* alpha-SnS (No. 62), (100) biaxial strain, ε = -1%: HSEsol calculated minimum direct band gap 1.619 eV; vs experiment: unstrained SnS (orthorhombic puckered-layer (Pmcn), Pnma): smallest direct gap = 1.28 eV (300 K, polarized reflection/transmission)
* Pt1 S1 Se1 (No. 10): PET-OMAD-S (machine-learned potential) (remark: doubtful: it includes the strain energy of another functional's geometry) energy of mixing ΔE_mix (reference states: PtS₂ and PtSe₂, both in space group R3̄m) 3.678 meV atom⁻¹
* ordered Mg₀.₅Zn₀.₅S (No. 26): DFT-r2SCAN static dielectric constant 7.4
* YMnAl2 (Cmcm): DFT-PBEsol longitudinal sound speed in the polycrystalline material 5.732 km s⁻¹, polycrystalline transverse sound velocity 3.283 km s⁻¹, Debye temperature derived from elastic moduli 412.3 K
* Bi2 S3 Sb1 Sc6 (No. 12): DFT-PBEsol lowest zone-center optical phonon frequency (negative if imaginary) 70.12 cm^-1
* Ag1 Br3 Pb1 (No. 6): DFT-HSE06 volume per atom 38.0 Å^3/atom
* P2 Pb1 Zn1 (No. 122): PET-MAD-S 1.6 (machine-learned potential) lowest zone-center optical phonon frequency (negative if imaginary) 63.66 cm^-1
* HfZr2TiO8 (I-42m), +2% biaxial strain in the (001) plane, other dimensions held: HSEsol calculated minimum direct band gap 5.151 eV
* Al1 Ba2 O6 Ru1 (No. 225), [110], [001] shear strain component = +3%: rev-vdW-DF2 (remark: not the ground state) N(E) within ~0.2 eV of EF 0.247 states/eV per atom, spin polarization around the Fermi energy 45.25 %, largest single-site spin moment (m_max) 1.709 μ_B
* Ge1 Hf2 N4 (No. 164): TPSS formation energy per atom -0.75 eV per atom
* Ir1 Li1 Si1 Ti1 (No. 216): DFT-r2SCAN volume per atom 13.2 Å^3/atom
* Ag1 Ba1 Br6 Ca1 Na1 (No. 146): HSE06+BSE electron–hole binding energy of the lowest direct excitonic state 0.865 eV, EX (lowest bright state) 3.646 eV, refractive index n at 589 nm with electron-hole interaction 1.964
* K1 Lu2 O6 Ta1 (No. 12): DFT-r2SCAN electron effective mass 1.38 m_0
* Al2 Au4 Sc1 Ti1 (No. 123): BLYP formation energy per atom -0.60 eV per atom
* Ba1 Ga3 Rh2 (No. 191): DFT-r2SCAN formation energy per atom -0.55 eV per atom
* ordered Ga₀.₂₅Al₀.₇₅N (No. 38), +1% uniaxial strain parallel to [100]: DD-RSH-CAM calculated energy gap 5.30 eV; vs experiment: Ga0.25Al0.75N (alloy, wurtzite, P63mc): band gap = 5.25 eV (film, 300 K, deep-UV photoluminescence)